DFT results

r2SCAN meta-GGA run on Tm2SiO5 [P21/c] finished: volume = 12.1 Å³/atom; vs experiment: volume 12.20 Å³/atom (diffraction)
r²SCAN+rVV10 run on monoclinic Bi3Hf11Cs [C2/m] finished: elongation of the equilibrium shape = 1, flatness of the equilibrium shape = 8.05, share of the equilibrium shape on its main form of face = 82 %, mean surface energy of the equilibrium shape = 0.41 J/m², sphericity of the equilibrium shape = 0.49